First-principles data

SnSe2, neutral Sn vacancy in a sheet, under +0.5% of biaxial strain in its plane, 36-atom cell; HSE06; E<sub>vac</sub> − E<sub>VBM</sub> 6.3 eV
AsGaInSb (P3m1), (11-20) face, 8.7 Å thick layer; PBE; E<sub>vac</sub> − E<sub>VBM</sub> 4.9 eV
ordered PbSe<sub>0.125</sub>S<sub>0.875</sub>, 2D sheet; PBEsol; E<sub>vac</sub> − E<sub>VBM</sub> 4.4 eV
Ga3As2Sb (I-4m2), (100) surface, 8.2 Å film; r²SCAN+D3(BJ); E<sub>vac</sub> − E<sub>VBM</sub> 4.9 eV
zincblende InP (F-43m), (110) face, 12.5 Å thick layer; PBEsol; E<sub>vac</sub> − E<sub>VBM</sub> 5.2 eV [measured: ionisation energy 5.69 eV ((110) face, photoelectric threshold)]
Al<sub>2</sub>As<sub>5</sub>Ga<sub>2</sub>In (Cm), (010) face, 4.1 Å thick layer; PBE+D3(BJ); E<sub>vac</sub> − E<sub>VBM</sub> 5.4 eV
zincblende GaP, (110) face, 11.5 Å thick layer; HSE06@PBE; E<sub>vac</sub> − E<sub>VBM</sub> 5.8 eV [measured: ionisation energy 6.01 eV ((110) face)]
MgZnSe2 (P3m1), (11-20) surface, 6.1 Å film; LDA; E<sub>vac</sub> − E<sub>VBM</sub> 6.2 eV
ordered W<sub>0.5</sub>Mo<sub>0.5</sub>S<sub>2</sub> (Pm), 2D sheet, N = 2 layers; HSE06@PBE (remark: doubtful); E<sub>vac</sub> − E<sub>VBM</sub> 5.5 eV
As<sub>3</sub>Ga<sub>2</sub>In (Imm2), (100) face, 8.2 Å thick layer; r²SCAN+D3(BJ)-ATM; E<sub>vac</sub> − E<sub>VBM</sub> 5.2 eV
4H-Ge (P63/mmc), (10-10) surface, 13.9 Å film, hydrogen-capped; HSE06; E<sub>vac</sub> − E<sub>VBM</sub> 4.6 eV
Ga3Al2As5 (R3m), (11-20) surface, 4.1 Å film; PBE+D3(BJ); E<sub>vac</sub> − E<sub>VBM</sub> 5.3 eV
Ga2AlPAs2 (P3m1), (11-20) surface, 5.9 Å film; PBE+D3(BJ); E<sub>vac</sub> − E<sub>VBM</sub> 5.2 eV
ordered In<sub>0.5</sub>Ga<sub>0.5</sub>N, (11-20) slab, about 8 Å thick, orientation given in the ordered crystal's axes, with scandium in place of the outermost indium; PBEsol; E<sub>vac</sub> − E<sub>VBM</sub> 4.1 eV
Al<sub>3</sub>GaSSeTe<sub>2</sub>, 2D sheet; PBE+D3; E<sub>vac</sub> − E<sub>VBM</sub> 5.5 eV
trirutile MgO<sub>6</sub>Sb<sub>2</sub>, (100) face, 9.4 Å thick layer; PBEsol; E<sub>vac</sub> − E<sub>VBM</sub> 8.2 eV
Sc3AlN4 (R-3m), (11-20) surface, 7.8 Å film; SCAN; E<sub>vac</sub> − E<sub>VBM</sub> 3.5 eV
wurtzite ZnTe (P63mc), (11-20) surface, 10.7 Å film; AM05; E<sub>vac</sub> − E<sub>VBM</sub> 5.2 eV [measured: ZnTe (cubic): ionisation energy 5.76 eV (298 K, photoelectric threshold)]
CdSeTeZn (P3m1), (11-20) face, 4.4 Å thick layer; PBE; E<sub>vac</sub> − E<sub>VBM</sub> 5.8 eV
Mg<sub>2</sub>O<sub>8</sub>Ti<sub>3</sub> (C2/m), (100) face, 14.6 Å thick layer; PBEsol; E<sub>vac</sub> − E<sub>VBM</sub> 5.8 eV
CdHg<sub>2</sub>S<sub>3</sub> (P3m1), (11-20) face, 6.3 Å thick layer; LDA; E<sub>vac</sub> − E<sub>VBM</sub> 5.9 eV
PbS, 2D sheet; revTPSS; E<sub>vac</sub> − E<sub>VBM</sub> 4.4 eV
ordered Sn<sub>2.5</sub>Ge<sub>0.5</sub>C<sub>2</sub> (R3m), (11-20) face, 3.7 Å thick layer; PBEsol; E<sub>vac</sub> − E<sub>VBM</sub> 5.0 eV
GeSeSn<sub>2</sub>Te<sub>2</sub> (P2<sub>1</sub>/m), (010) face, 6.5 Å thick layer; PW91; E<sub>vac</sub> − E<sub>VBM</sub> 4.6 eV